compound, space group, system, functional, result, measured
CdLa₂MnO₆, "R3, no. 146", "R3-type order, 71% pairs of dissimilar atoms", PBEsol, net magnetic moment μ 0.30 μ_B/atom, -
SrCuMnGe₂, "I4̄m2, no. 119", "+3% strain along the [001] axis, no transverse cell relaxation", PBEsol, net magnetic moment μ 0.66 μ_B/atom, -
ordered In₀.₅Ga₀.₅Bi, "I4̄2d, no. 122", +1.2% isotropic strain within the (001) plane, PET-OMAD-S (machine-learned potential), E_strained − E_unstrained 1.286 meV/atom; avg. in-plane stress (+ = tension) 0.502 GPa, -
TlAlPo₂, "I4/mcm, no. 140", +4.5% isotropic strain within the (001) plane, PBEsol, average volume per atom 33.6 Å³ per atom, -
Pb₂Sn₂S₃Te, "Cm, no. 8", -, PBEsol, enthalpy of formation -0.44 eV atom⁻¹, -
BeAl2SiN4, I-42m, -, r2SCAN, conduction-band effective mass 0.37 mₑ, -
Cd₄La₃LuPd₈, "R3̄m, no. 166", -, LDA (VWN), electronic DOS in a window of about ±0.4 eV centered on the Fermi energy 0.483 states/eV per atom, -
KTaO3, Pm-3m, -, CHGNet 0.3.0 (machine-learned potential), average volume per atom 13.1 Å³ per atom, "volume = 12.69 Å³/atom (298 K, diffraction)"
BiAsO₄, "I4₁/amd, no. 141", at the lattice parameters of BiTaO₄, r2SCAN, photon energy at which the absorption coefficient reaches 10 μm⁻¹ 3.666 eV; R(589 nm) 15.05 %; real refractive index (589 nm) 2.267; absorption index k at 589 nm 0.000; real refractive index (193 nm) 1.863; absorption index k at 193 nm 1.066, "unstrained BiAsO4 (tetrarooseveltite, scheelite type, I41/a): refractive index = 2.2 (at 589 nm, mean index)"
C10H10Cl2HgN6O2, P-1, -, HSE06+D3, average volume per atom 11.3 Å³ per atom, "volume = 11.54 Å³/atom (298 K, diffraction)"
RuCo2CuAl4, I4/mmm, -1.5% biaxial strain in the (001) plane, r2SCAN, strain perpendicular to the (001) plane 1.704 %, -
YReCo4, F-43m, -, MACE-MPA-0 (machine-learned potential), enthalpy of formation 0.11 eV atom⁻¹, -